DFT results

Within DFT (LDA), a (11-20)-oriented surface of LiBiO$_3$ (space group No. 167) (10.9-Å-thick slab) is found to have a work function of 7.50 eV. Within DFT (LDA), CsInF3 (space group Fm-3m) is found to have a density of 5.308 g/cm³, a mean distance to the nearest neighbour of 2.343 Å, a lattice constant a of 9.136 Å and a mean distance from In to its 6 nearest neighbours of 2.284 Å. The neutral nitrogen vacancy (VN) (site 5 of 8) in GeSi$_2$N$_4$ (space group No. 6) (calculated in a cell of 28 atoms) was studied in DFT (LDA) (remark: doubtful), where its net spin moment of the cell equals 0.240 μB and its largest spin moment on one atom equals 0.086 μB. Nb2Ti2C3N (space group I4/mmm) was studied in DFT-PBE (remark: doubtful: it includes the strain energy of another functional's geometry), where its energy of mixing from NbTiN2 and NbTiC2 in the P4/mmm structure equals -34.87 meV/atom. Within EAM (force field), Ta$_2$WMo$_2$ (space group No. 69) (remark: without LO-TO splitting) is found to have a highest zone-center phonon frequency of 245 cm⁻¹. Within DFT-PBEsol, a (10-10)-oriented surface of hcp Pd (space group No. 194) (14.1-Å-thick slab) is found to have a work function of 5.34 eV. In experiments on Pd (Fm-3m), the work function is 4.96 eV (298 K, photoelectric). A (11-20)-oriented surface of ordered Cd$_{0.5}$Hg$_{0.5}$S$_{0.5}$Te$_{0.5}$ (space group No. 156) (6.6-Å-thick slab) was studied in DFT-HSE06, where its ionization potential equals 6.06 eV. Within DFT-PBE, the neutral lead vacancy (VPb) in ordered Sr$_{0.25}$Ca$_{0.75}$Pb$_3$ (space group No. 229) (calculated in a cell of 32 atoms) is found to have a mean outward shift of the defect site's first shell of neighbours of -0.038 Å and a largest shift of a host atom of 0.083 Å. Ir2RhCo9 (space group P-62m) was studied in DFT-PBE, where its formation energy equals 0.05 eV per atom. Within SevenNet-0 (machine-learned potential), MgZnSiO$_4$ (space group No. 74) is found to have a shear modulus (Hill average) of 88.97 GPa, a Young's modulus (Hill average) of 229.2 GPa, a Poisson's ratio (Hill average) of 0.288, a longitudinal speed of sound in a polycrystal of 8.270 km/s, a transverse speed of sound in a polycrystal of 4.514 km/s and an elastic Debye temperature of 698.6 K. A (11-20)-oriented surface of ordered Mg$_{0.5}$Zn$_{0.5}$O (space group No. 156) (9.8-Å-thick slab) was studied in PBEsol+D3(BJ), where its ionization potential equals 5.65 eV. Within DFT-r2SCAN, Mo2ZrTi2N5 (space group C2/m) is found to have a density of 7.211 g/cm³, a mean distance to the nearest neighbour of 2.074 Å, a lattice constant a of 9.782 Å, a lattice constant b of 4.300 Å, a lattice constant c of 6.840 Å and a β of the conventional cell of 134.1 °. Within DFT-r2SCAN, the (11-20) surface of WC-type NbN (space group P-6m2) (10.3 Å film) is found to have a mean distance to the nearest neighbour of 2.166 Å, a distance between the film's outermost nuclei of 8.673 Å and a shortest distance between two atoms of 2.054 Å. Within DFT-PBE, a (110)-oriented surface of half-Heusler LuPtBi (space group No. 216) (4.6-Å-thick slab) is found to have a work function of 3.48 eV. Within DFT-PBE, PtNiAl$_3$ (space group No. 156) is found to have an elastic constant C33 of 281.4 GPa and an elastic constant C44 of 81.49 GPa. Neutral antisite S on the Se sublattice (S_Se) (site 2 of 2) in In₃TeSeS (space group #8) (36-atom supercell) was studied in PBE+D3(BJ), where its theoretical widest gap near the Fermi level equals 0.377 eV and its theoretical gap between filled and empty levels equals 0.377 eV. Within DFT-PBEsol, ordered Al$_{0.25}$Ga$_{0.75}$N (space group No. 38) is found to have a highest zone-centre vibration of the computed cell of 695.8 cm⁻¹. Within SevenNet-l3i5 (machine-learned potential), MgGaN (space group No. 129) is found to have a shear modulus (Hill average) of 32.44 GPa, a Young's modulus (Hill average) of 84.64 GPa, an elastic constant C11 of 143.6 GPa, an elastic constant C12 of 27.40 GPa, an elastic constant C13 of 52.81 GPa and an elastic constant C33 of 99.19 GPa. Within DFT-PBE, Pd2GeSi (space group Pmc21) is found to have a formation energy of -0.48 eV per atom. Within HSE06@PBE, ordered Sn$_{0.25}$Si$_{0.75}$O$_2$ (space group No. 5) is found to have a theoretical band gap of 5.51 eV. A (11-20) film of Ce2NAs (about 8 Å thick (on the ordered crystal's own axes), with Y for the outermost Ce) was studied in DFT-r2SCAN (remark: doubtful), where its work function equals 2.98 eV. Within rSCAN, a neutral lithium interstitial defect (Li$_{\mathrm{i}}$) in B4 MgO (48-atom supercell, O-rich conditions) (remark: doubtful: it includes the strain energy of another functional's geometry) is found to have a formation energy of 1.99 eV. The (110) surface of MgIr2Si (space group Fm-3m) (6.3 Å film) was studied in DFT-PBEsol, where its density of states within about 0.2 eV of the Fermi level equals 0.558 states/eV per atom. CaF$_2$ (space group No. 225) was studied in AM05, where its volume equals 13.5 Å³ per atom. As measured, it has a volume of 13.50 Å³/atom (100 K, diffraction).